Calculations on Sc4Fe4Si3Ge (#6) with HSE (remark: doubtful: a missing or small moment may come from starting with too little spin, or none) yield a density of states within about 0.4 eV of the Fermi level of 0.607 states/eV per atom.
Calculations on YLuAg2Te4 (#164) (superlattice, 1/1 stacking) with r²SCAN yield a hole mass (harmonic mean over directions) of 0.243 m_e.
With HSE, we obtain for Sr2Rh (Fm-3m) a density of states within about 0.4 eV of the Fermi level of 0.631 states/eV per atom.
Calculations on Zr3Ti3CN2 (P31m) (1 + 1 superlattice) with HISS yield a theoretical band gap of 0.0 eV.
With DFT-LDA, we obtain for ZrTa2N (#129) (remark: doubtful: it includes the strain energy of another functional's geometry) an energy of formation of -1.0 eV per atom.
With MACE-MPA-0 (machine-learned potential), we obtain for FePtNi (#187) a volume of 13 Å³ per atom.
With PET-OMat-S (machine-learned potential), we obtain for VRh (#65) an energy of formation of -0.4 eV per atom.
Calculations on HgCdSe2 (#122) with BLYP yield an energy of formation of -0.6 eV per atom.
Calculations on Nb2C (P-3m1) with r²SCAN yield a volume of 14 Å³ per atom.
Calculations on Fe6AlCd (#115) (superlattice, 2/2 stacking) with GGA-PBEsol yield a density of states within about 0.4 eV of the Fermi level of 0.857 states/eV per atom, a spin polarisation near the Fermi level of -24.69 %, a largest spin moment on one atom of 2.371 μB, a magnetocrystalline anisotropy (positive for an easy axis) of -0.030 meV/atom, a magnetocrystalline anisotropy per volume (positive for an easy axis) of -0.391 MJ/m³ and an orbital moment of the most magnetic element of 0.056 μB.
Calculations on YSiGe (#191) (superlattice, 4/4 stacking) with r²SCAN yield a volume of 20 Å³ per atom.
With r²SCAN, we obtain for Mg2Sn2SbPAs2 (#1) (superlattice, 1/1 stacking) a volume of 29 Å³ per atom.
Calculations on MnFe3PdNi (Pm) with r²SCAN yield a theoretical band gap of 0.0 eV.
Calculations on W2CoNi (#139) with SevenNet-l3i5 (machine-learned potential) yield a shear modulus (Hill average) of 64.49 GPa, a Young's modulus (Hill average) of 178.1 GPa, an elastic constant C11 of 322.2 GPa, an elastic constant C12 of 308.2 GPa, an elastic constant C13 of 174.0 GPa and an elastic constant C33 of 319.4 GPa.
With PET-OMat-S (machine-learned potential), we obtain for L12 Pt3Sn (Pm-3m) a volume of 17 Å³ per atom. As measured, Pt3Sn (Pm-3m) has a volume of 16.00 Å³/atom (diffraction).
Calculations on Sn2Ge2SSe3 (Pm) (2 + 2 superlattice) with r2SCAN+rVV10 yield an energy of formation of -0.3 eV per atom.
With HSE, we obtain for Ti2TaNb (#11) (superlattice, 2/2 stacking) a theoretical band gap of 0.0 eV.
With r²SCAN, we obtain for Fe3AlGe2 (#123) a density of states within about 0.4 eV of the Fermi level of 0.671 states/eV per atom.
Calculations on Ti6TlInN2 (#123) (superlattice, 2/2 stacking) with r²SCAN yield a theoretical band gap of 0.0 eV.
With PBEsol+SOC, we obtain for LaGdTa2O8 (#3) (superlattice, 1/1 stacking) a net moment of 0.6 μB per atom.
With MACE-MPA-0 (machine-learned potential), we obtain for CeCuSi (#194) an elastic constant C44 of 43.34 GPa, a Poisson's ratio (Hill average) of 0.274, a longitudinal speed of sound in a polycrystal of 4.425 km/s, a transverse speed of sound in a polycrystal of 2.470 km/s and an elastic Debye temperature of 302.2 K.
Calculations on Sc3TiPt2 (#123) with GGA-PBEsol yield an energy of formation of -0.8 eV per atom.
Calculations on orthorhombic germanium monosulfide (#62) with revM06 yield a theoretical band gap of 3.2 eV. Experiment gives GeS (Pnma) a band gap of 1.59 eV (single crystal, room-temperature absorption).
Calculations on HfZrNi2Ge4 (P4mm) with DFT-LDA yield a density of states within about 0.4 eV of the Fermi level of 0.628 states/eV per atom.
Calculations on SrCaO2 (#166) (superlattice, 2/2 stacking) with GGA-PBEsol yield a mean electron mass of 0.53 electron masses.
With WC, we obtain for TiRhCu2Ni2 (#115) (superlattice, 2/2 stacking) an energy of formation of -0.2 eV per atom.
Calculations on USbAsO6 (#12) (superlattice, 2/2 stacking) with r2SCAN+D3(BJ) yield a hole mass (harmonic mean over directions) of 1.417 m_e.
With HSE, we obtain for ST12 silicon a theoretical band gap of 1.7 eV. Experimentally, Si (α) has a band gap of 1.1 eV.
Calculations on ZrRu2SiGe (#123) (superlattice, 1/1 stacking) with rMS-RPBEl (remark: doubtful: it includes the strain energy of another functional's geometry) yield an energy of formation of -0.7 eV per atom.
Calculations on TaNbPd6 (Pmm2) (1 + 1 superlattice) with DFT-LDA yield a theoretical band gap of 0.0 eV.
With vdW-DF3-opt1, we obtain for indium monosulfide (InS) (#58) (remark: doubtful: it relaxed to a cell whose proportions differ from the given one's by over 8%) a hole mass (harmonic mean over directions) of 0.334 m_e.
Calculations on TaPdPtNi (#123) (superlattice, 2/2 stacking) with GGA-PBEsol yield an energy of formation of -0.6 eV per atom.